Crystal, Symmetry, System, Method, Remark, Result, observed
Cs2HfTiBr6, P-3m1, -, DFT-LDA, -, magnetic moment 0.16 μ_B/atom, -
CoAuSi2, Pmn21, "(1 0 0) face, t_film = 3.5 Å", r2SCAN+rVV10, -, surface energy 1.45 J/m^2, -
CdZn4O5, Cm, -, DFT (PBE), -, me* 0.08 m₀, -
Ga4TeSe3, Cm, "nanosheet, 2-layer-thick film", DFT-LDA, -, conduction band minimum below the vacuum level 4.25 eV, -
TaWS4, P1, -, optB88-vdW, -, volume per atom 18.8 Å³ per atom, -
TaNbN2, P-6m2, "(11-20) face, t_film = 5.9 Å", DFT (PBEsol), -, surface energy 3.28 J/m^2, -
Pd, -, "(001) film, about 10 Å thick, with Cu for the outermost Pd", DFT (PBE), -, "near-Fermi-level density of states (DOS, window half-width ≈ 0.2 eV) 1.157 states/eV per atom", -
WMoSe4, C2/m, -, PBE+D3(BJ), -, volume per atom 19.8 Å³ per atom, -
Sb6SeTe8, Cm, -, PET-OMAD-S+D3(BJ) (machine-learned potential), -, shear modulus (VRH average) 22.16 GPa; polycrystalline Young's modulus (Hill) 57.78 GPa; ν (Hill average) 0.304, -
wurtzite AlP, -, "(10-10) face, t_film = 16.7 Å", r2SCAN meta-GGA, -, ionisation energy 5.90 eV, -
Mg6AgIn, P4/mmm, "Li substituting for Mg (next to 4 In and 8 Mg), 1 in 24", r2SCAN meta-GGA, doubtful: it includes the strain energy of another functional's geometry, substitution energy -0.27 eV, -
MgZn3O4, Amm2, "(010) surface, 7.8 Å film", DFT (PBEsol), doubtful: the gap is so narrow that the bands may be crossed or inverted, theoretical band gap Eg 0.06 eV, "Mg0.25Zn0.75O (alloy, wurtzite, P63mc): band gap 3.8 eV (film, 300 K, optical absorption)"
CsBiF6, -, "(11-20) surface slab, ca. 8 Å thick, outermost fluorine exchanged for bromine", WC, -, conduction band minimum below the vacuum level 6.05 eV, -
In4PAsSb2, R3m, "neutral P vacancy, 32-atom cell", DFT (PBEsol), doubtful, total magnetic moment per cell 0.495 Bohr magnetons; largest single-site spin moment (m_max) 0.038 Bohr magnetons, -
Mg5Se2Te3, C2/m, "(100) surface, 4.6 Å film", rSCAN, -, theoretical band gap Eg 1.94 eV, -
C, R-3m, "Ga_C, +0.5% biaxial strain in the (111) plane, 1/32 doping", DFT (PBEsol), doubtful, total magnetic moment per cell 0.160 Bohr magnetons; largest single-site spin moment (m_max) 0.026 Bohr magnetons, -
Al2O3, R-3, "(11-20) surface, 9.6 Å film", PBE0@PBE, -, ionisation energy 9.05 eV, -
BaSrHf2O6, Fm-3m, -, DFT (PBE), -, density 7.782 g cm⁻³; average nearest-neighbor distance ⟨dNN⟩ 2.256 Å; cell length a 8.333 Å; mean separation ⟨d⟩ between hafnium and its 6 closest neighbors 2.083 Å, -
HfZrSi2O8, I-4, -, HSE06@PBE, -, theoretical largest eigenvalue gap in the neighborhood of the Fermi level 6.388 eV; theoretical energy separation between the highest filled and lowest empty states 6.388 eV, -
K2PtF6, P-3m1, "(10-10) surface, 20.4 Å film", DFT (PBE), -, conduction band minimum below the vacuum level 3.35 eV, -
wurtzite InN, P63mc, "(10-10) face, t_film = 6.1 Å", PBE+D3, -, theoretical band gap Eg 0.78 eV, "bulk InN (wurtzite, P63mc): band gap 0.69 eV (298 K)"
NiCu2, I4/mmm, -, PW91, doubtful, "near-Fermi-level density of states (DOS, window half-width ≈ 0.2 eV) 0.678 states/eV per atom", -
VF4, -, nanosheet, r2SCAN meta-GGA, -, ionisation energy 8.12 eV, -
TiSi, -, "(010) surface slab, ca. 9 Å thick, outermost silicon exchanged for copper", DFT-LDA, -, "near-Fermi-level density of states (DOS, window half-width ≈ 0.2 eV) 0.888 states/eV per atom", -